Ga2B2AsP3 in Pm; r2SCAN+SOC; atomic volume: 16 A^3/atom
LaAl2Sb in P4/mmm; DFT-r2SCAN; atomic volume: 24 A^3/atom
InAl5AsSb5 in P3m1, +1.5% biaxial strain in the (11-20) plane; DFT-HSE06; ε_⊥ (normal to the (11-20) plane): -0.849 %
In4AsPSb2 in I-4, +2% uniaxial strain along [001]; SOGGA; calculated E_gap: 0.0 eV
WZ InAs; LAK; calculated E_gap: 0.3 eV [measured: InAs (wurtzite, P63mc): band gap = 0.48 eV (nanostructure, 10 K, polarized photocurrent spectroscopy)]
Ti2CoRuPt2Al2 in C222; DFT-HSE06; calculated E_gap: 0.0 eV
CaPtAs2O8 in C2/m; DFT-r2SCAN; first-shell O bond distance (max.): 1.732 Å
InAl2PAs2 in Cm; PET-OMat-S (machine-learned potential); bulk modulus B: 64 GPa